Calculated properties

compound & space group & system & observed & method & remark & result \\
\hline
D0c Pt$_3$Al & - & - & - & r²SCAN+rVV10 & - & density of states within about 0.4 eV of the Fermi level 0.475 states/eV per atom \\
Sc2Al3Si2 & C2/m & - & - & GGA-PBEsol & - & density of states within about 0.4 eV of the Fermi level 0.309 states/eV per atom; shear modulus (Hill average) 76.01 GPa; Young's modulus (Hill average) 182.3 GPa; highest zone-centre vibration of the computed cell 449.2 cm⁻¹; Poisson's ratio (Hill average) 0.199; longitudinal speed of sound in a polycrystal 7.916 km/s \\
Ta6Nb & - & (100) film, about 10 Å thick ({210} on the underlying cubic axes) & - & mBEEF & - & calculated band gap 0.00 eV \\
Pt$_5$Cu & C2/m & (110) slab, thickness t = 5.3 Å & - & HSEsol & - & work function 5.71 eV \\
MoIr$_2$Co & I4/mmm & - & - & mBEEF & - & density of states within about 0.2 eV of the Fermi level 0.540 states/eV per atom; mean Fermi velocity 4.920 10⁵ m/s; spin polarisation near the Fermi level -7.07 %; largest spin moment on one atom 1.792 μB \\
parahibbingite (H$_3$Fe$_2$O$_3$Cl) & - & - & - & HSE & doubtful & calculated widest gap near the Fermi level 3.053 eV \\
Ba3Fe2SnO9 & P4/mmm & neutral O vacancy (site 4 of 4), 30-atom cell & - & r²SCAN-L & - & density of states within about 0.4 eV of the Fermi level 0.146 states/eV per atom; spin polarisation near the Fermi level -43.29 %; net spin moment of the cell 17.17 μB; largest spin moment on one atom 3.639 μB \\
ScPt$_2$In & - & (110)-cut slab, approximately 7 Å thick, with Cd on the outermost In sites & - & GGA-PBEsol & - & mean distance to the nearest neighbour 2.737 Å; height between the outermost atoms 5.287 Å; distance from a replaced site to the nearest atom of the rest of the film 2.867 Å \\
AuAg$_4$Al & Cmmm & (010) slab, thickness t = 6.3 Å & - & r²SCAN+SOC & doubtful: it includes the strain energy of another functional's geometry & surface energy 1.13 J/m2 \\
Pd$_5$Au$_2$Sb & I4/mmm & - & - & HSE & doubtful: it includes the strain energy of another functional's geometry & formation energy -0.40 eV/atom \\
Sc5PS4 & Immm & - & - & r²SCAN & - & formation energy -2.09 eV/atom \\
Pd$_3$Bi$_3$Sb & R-3 & lead-for-bismuth substitution, sublattice concentration 1/12 & - & HSE & - & density of states within about 0.4 eV of the Fermi level 0.384 states/eV per atom \\
Mn$_2$PtPd & Pmmm & (110) slab, thickness t = 8.9 Å & - & GGA-PBEsol & not the ground state & mean distance to the nearest neighbour 2.612 Å; distance between the film's outermost nuclei 6.794 Å; shortest distance between two atoms 2.558 Å \\
ErSCl & Pmmn & atomically thin sheet, layer count 1 & - & HSE06+D3(BJ) & - & ionization potential 7.42 eV \\
Fe$_5$Co$_7$ & P3m1 & iridium-for-cobalt substitution (site 7 of 7), 4.76% Ir doping & - & r²SCAN & - & density of states within about 0.4 eV of the Fermi level 0.966 states/eV per atom; spin polarisation near the Fermi level -65.19 % \\
Nb$_3$W$_3$Al$_2$ & R32 & - & - & rev-vdW-DF2 & doubtful: it includes the strain energy of another functional's geometry & formation energy -0.08 eV/atom \\
YCuIn & P-62m & - & - & PET-MAD-S 1.6 (machine-learned potential) & - & volume 21.0 Å³/atom \\
B-Ta$_2$O$_5$ & - & (001) slab, thickness t = 5.4 Å & Ta2O5 (phase not stated): electron affinity 3.3 eV & GGA-PBEsol & - & electron affinity 4.89 eV \\
W2TiSi2C5 & R3m & neutral Ti-on-W antisite (site 2 of 2), 40-atom cell & - & HSE & - & density of states within about 0.4 eV of the Fermi level 0.244 states/eV per atom \\
RbNdO$_2$ & R-3m & - & - & mBEEF & - & magnetic moment 0.75 μB/atom \\
NiAs-type IrSb & - & (11-20) slab, thickness t = 6.0 Å & - & optPBE-vdW & - & work function 4.97 eV \\
YCuHf2N4 & Cmcm & - & - & HSE & - & density 9.778 g/cm³; mean distance to the nearest neighbour 2.086 Å; lattice constant a 3.236 Å; lattice constant b 10.70 Å; lattice constant c 11.10 Å; mean distance from Y to its 2 nearest neighbours 2.280 Å \\
Zr5RhZn4 & P4/mmm & (110) surface, 7.0 Å film & - & GGA-PBEsol & - & work function 4.13 eV \\
HfVSnS$_6$ & Cm & atomically thin sheet, 2 layers thick & - & rVV10 & - & magnetic moment 0.11 μB/atom \\
kesterite CZGeS & - & Ag incorporated on the Cu sublattice (site 1 of 2), 1 in 8 & undoped Cu2ZnGeS4 (I-4): band gap 2.11 eV (10 K, optical transmission) & HSE & - & calculated widest gap near the Fermi level 1.938 eV; calculated gap between filled and empty levels 1.938 eV \\
LaYAsSb & R3m & neutral lanthanum-on-yttrium antisite, periodic cell with 28 atoms & - & GGA-PBEsol & - & density of states within about 0.4 eV of the Fermi level 0.198 states/eV per atom \\
W$_5$MoIr$_5$Cu & Pm & - & - & HSEsol & - & density of states within about 0.4 eV of the Fermi level 0.458 states/eV per atom \\
MgSc$_6$Cu$_5$ & Cmmm & neutral scandium-on-copper antisite (site 3 of 3), periodic cell with 36 atoms & - & r²SCAN+D3(BJ) & - & density of states within about 0.4 eV of the Fermi level 0.811 states/eV per atom \\
Zr$_4$NiSi$_4$ & C2/m & neutral zirconium monovacancy (next to 3 Ni, 6 Si and 5 Zr), 27-atom supercell, referenced to the pure elements & - & r²SCAN+SOC & doubtful: it includes the strain energy of another functional's geometry & formation energy 4.04 eV \\
Ti3TaNb2Ru6 & P-3m1 & - & - & r²SCAN & - & volume 15.1 Å³/atom \\
Ba2Au5Ga & I4mm & - & - & r²SCAN+SOC & doubtful: it includes the strain energy of another functional's geometry & formation energy -0.61 eV/atom \\
ZrSiP$_2$ & Pm & tin-for-silicon substitution, 25% Sn doping & - & r²SCAN-L & - & density of states within about 0.4 eV of the Fermi level 0.081 states/eV per atom \\